Computed values

Within r2SCAN+D4, Y2OS2 (P2_1/c) is found to have an E_form of -2.99 eV/atom. Within r2SCAN, ordered Ge0.875Si0.125 (P-43m) is found to have a D_calc of 4.96 g/cm3, a decomposition energy (negative if stable) of 4 meV per atom and a cohesive energy per atom of 3.97 eV/atom. BaCu2Te2 (Pnma) was studied in r2SCAN+rVV10, where its net magnetization equals 0.00 μB per atom. Ca2CrO4 (Pbca) was studied in r2SCAN+U, where its E_form equals -2.83 eV/atom. BeB2C2 (Pmmn) (start: r²SCAN) was studied in GW (G0W0@r2SCAN), where its theoretical electronic band gap equals 1.34 eV. trirutile magnesium ditantalate was studied in r2SCAN+rVV10, where its D_calc equals 7.87 g/cm3, its decomposition energy (negative if stable) equals 7 meV per atom and its cohesive energy per atom equals 7.13 eV/atom. Within r2SCAN, the (110) surface of ZrCu2Zn (Fm-3m) (remark: on (110), O next to Zr, H to Cu and Zr) is found to have a r2SCAN E_act for H2O_ads dissociation of 0.37 eV, a r2SCAN dissociative adsorption energy of H2O (adjacent fragments) of -2.55 eV and an ETS for H2O dissociation in r2SCAN of -0.731 eV. Within r2SCANh, Ag16Zn8ZrSi7O32 (P1) is found to have a theoretical electronic band gap of 1.89 eV. Tb2TeS2 (Immm) was studied in r2SCAN+rVV10, where its E_form equals -2.17 eV/atom. V2Ru3In (P4/mmm) was studied in r2SCAN, where its bulk modulus B0 equals 210 GPa. The (110) surface of B2 RhGa was studied in the study of adsorption in the RPA (on RPBE's orbitals and structures), where its RPA energy of atop CO relative to its most stable non-atop site equals -0.47 eV. Within G0W0@HSE06, Ga5P3Te3 (Pmm2) (start: HSE06) is found to have a minimum direct G0W0 band gap (HSE06 starting point) of 0.85 eV and a G0W0 offset of the lowest direct gap above the band gap (HSE06 starting point) of 0.13 eV. Within r2SCAN, H in an interstitial position (H_i) in Nb3Si (I-4) is found to have an E_bind (single H interstitial) of 0.54 eV, a change in cell volume induced by one extra hydrogen atom of 2.7 Å³ and a change in total magnetic moment of the cell on adding one H atom of 0.00 Bohr magnetons. ordered Ag2Te0.5Se2.5 (I4/m) was studied in r2SCAN+rVV10, where its mean atomic volume equals 21.5 Å3/atom. SmCrO3 (Pnma) was studied in r2SCAN, with HSE06's ε∞, where its highest zone-centre phonon wavenumber with the longitudinal-optical (LO) correction equals 721 cm^-1. Experiment gives Hf5Ga3 (P63/mcm) a volume of 19.48 Å³/atom (diffraction). Hf5Ga3 (P63/mcm) was studied in r2SCAN, where its mean atomic volume equals 19.5 Å3/atom. The (100) surface of PdAsTe (P213) was studied in RPBE, where its H adsorption energy (RPBE) equals 0.14 eV, its RPBE adsorption energy of OH equals 0.36 eV and its difference in adsorption energy (H minus OH) calculated with the RPBE functional equals -0.22 eV. Within HSE06, Zn2Ge2SbAs3 (C2) is found to have a theoretical electronic band gap of 0.83 eV. Experimentally, BaTi6O13 (P-1) has a volume of 11.44 Å³/atom (diffraction). BaTi6O13 (P-1) was studied in r2SCAN, where its mean atomic volume equals 13.4 Å3/atom. Within the study of adsorption in HSE06+D4 (starting from r2SCAN's structures), the (111) surface of Th (Fm-3m) is found to have a H adsorption energy (HSE06+D4) of -0.92 eV, a S adsorption energy (HSE06+D4) of -3.28 eV and a hydrogen adsorption energy minus sulfur adsorption energy using HSE06 with the D4 dispersion correction of 2.36 eV. Within G0W0@r2SCAN (with r2SCAN's spin-orbit coupling added), Mg3ZnSe4 (Pmn21) is found to have a theoretical direct QP gap (G₀W₀+SOC) of 3.99 eV and a theoretical difference between the direct and fundamental band gaps (G0W0+SOC) of 0.00 eV. Within r2SCAN, AgAu5Al (P4/mmm) is found to have a G-modulus of 23 GPa and a Young's modulus E of 66 GPa. Within r2SCAN, HfTi2N (Cmmm) is found to have a bulk modulus B0 of 157 GPa. Zn8CrTa7O28 (P1) was studied in r2SCAN, where its bulk modulus B0 equals 125 GPa.